Computed values

Formula & Symmetry & Case & Functional & Remark & Result & lab value \\
\hline
CdCsBr3 & P6_3/mmc, hexagonal & substitutional In on the Cd site (InCd), 1 in every 6 substituted & SevenNet-l3i5 (machine-learned potential) & - & substitutional energy 0.08 eV & - \\
Zn2SiO4 & Pbam & (010) surface, 9.4 Å film & DFT-PBE & - & ionization potential (IP) 5.71 eV & - \\
Zn3Be2Se2Te3 & Cm, monoclinic & substitutional Bi on the Te site (BiTe) (site 2 of 3), 1 in every 9 substituted & DFT-r2SCAN & doubtful: the moment doesn't fit the electron count, so bands are partly filled on this k-mesh & M_tot per cell 0.556 Bohr magnetons; highest spin magnetic moment among all atomic sites 0.076 Bohr magnetons & - \\
Co2Hf3Ge3(001) surface & Cmcm, orthorhombic & thickness t = 13.2 Å & DFT-PBEsol & - & D(E) averaged from about 0.2 eV below to about 0.2 eV above EF 0.718 states/eV per atom & - \\
HfTe2 & P-3m1, trigonal & - & PBE+D3(BJ) & - & D(E) averaged from about 0.4 eV below to about 0.4 eV above EF 0.289 states/eV per atom & - \\
CsI3(001) surface & Pnma, orthorhombic & thickness t = 5.0 Å & DFT-PBE & doubtful: it includes the strain energy of another functional's geometry & surface energy 0.07 J m⁻² & - \\
Sn3PbO4 & Pmm2, orthorhombic & two-dimensional structure, number of layers: 1 & HSE06@PBE & doubtful & ionization potential (IP) 5.93 eV & - \\
ordered MnS0.5Se0.5 & R-3m, rhombohedral & neutral vacancy on the Se sublattice (VSe), 28-atom supercell & DFT-PBEsol & - & mean outward NN displacement Δr around the defect 0.400 angstrom; largest host-atom relaxation distance 0.417 angstrom & - \\
GeCrTe3 & R-3, rhombohedral & two-dimensional structure, 2L & PBE+D3(BJ) & - & ionization potential (IP) 4.88 eV & - \\
LaTe3 & Cmcm, orthorhombic & two-dimensional structure, number of layers: 1 & PBE+D3(BJ) & - & work function Φ 4.97 eV & LaTe3 (Cmcm): work function 4.7 eV (film, 20 nm, (010) face, Kelvin probe force microscopy immediately after exfoliation) \\
Be3ZnTe4 & R3m & Al substituting for Be (site 1 of 3), 1 in 12 & DFT-PBEsol & - & unit-cell edge length a 4.084 angstrom; unit-cell parameter c 39.83 angstrom; mean dopant–neighbour distance over the 4 closest atoms 2.634 angstrom; ΔV_atom/V_atom 1.785 % & - \\
ordered Hf0.5Zr0.5N & P-6m2, hexagonal & - & DFT-PBEsol & - & D(E) averaged from about 0.2 eV below to about 0.2 eV above EF 0.258 states/eV per atom; Hill-averaged shear modulus GH 165.0 GPa; Young's modulus (Voigt–Reuss–Hill average) 412.6 GPa; elastic constant C11 529.5 GPa; elastic constant C12 153.3 GPa; elastic constant C13 136.7 GPa & - \\
Sb2SSeTe & Pm, monoclinic & - & r2SCAN+D3(BJ) & doubtful: the gap is so narrow that the bands may be inverted & harmonic mean of the directional hole effective masses 0.134 m_e & - \\
Cs4RbCa2As3 & I4/mmm & - & PET-MAD-S 1.6+D3(BJ) (machine-learned potential) & - & Debye temperature ΘD from the average sound velocity 176.5 K & - \\
Ru2FePb & Fm-3m & (110) surface, 4.4 Å film & DFT-r2SCAN & - & D(E) averaged from about 0.2 eV below to about 0.2 eV above EF 0.543 states/eV per atom; spin polarization near the Fermi level -2.03 %; highest spin magnetic moment among all atomic sites 3.210 Bohr magnetons & - \\
Hf2Ge & I4/mcm, tetragonal & - & DFT-r2SCAN & - & unit-cell edge length a 6.595 angstrom; unit-cell parameter c 5.268 angstrom & a = 6.595 Å (polycrystal, powder X-ray diffraction) \\
hexagonal WSi2(0001) surface & - & thickness t = 8.9 Å & SevenNet-0 (machine-learned potential) & - & surface energy 1.08 J m⁻² & - \\
VSi & Amm2, orthorhombic & - & DFT-PBE & - & D(E) averaged from about 0.2 eV below to about 0.2 eV above EF 0.563 states/eV per atom; Fermi-surface average of vF 4.346 10⁵ m/s & - \\
3R-MoSe2 & R3m & sheet, 3 layers & DFT-PBE & doubtful & E_vac − E_CBM 3.92 eV & - \\
rutile HfO2(100) surface & - & thickness t = 4.9 Å & DFT-PBEsol & - & theoretical Eg^dir 4.293 eV & bulk HfO2 (phase not stated): smallest direct gap 5.9 eV \\
ReWTa2S8 & Pmm2, orthorhombic & neutral vacancy on the S sublattice (VS) (next to 2 Ta and 1 W), 24-atom supercell, referenced to the pure elements & DFT (LDA) & doubtful: it includes the strain energy of another functional's geometry & ΔEf 3.37 eV & - \\
NaLiCr2O4 & P-1 & neutral N interstitial, 32-atom cell & DFT-PBE & - & largest host-atom relaxation distance 1.018 angstrom & - \\
bcc In & - & - & DFT-r2SCAN & - & average volume per atom 26.6 Å³ per atom & In (I4/mmm): volume 26.02 Å³/atom (diffraction) \\
SiGe2N4 & P21/m & (010) surface, 4.5 Å film & optB88-vdW & - & E_vac − E_CBM 5.60 eV & - \\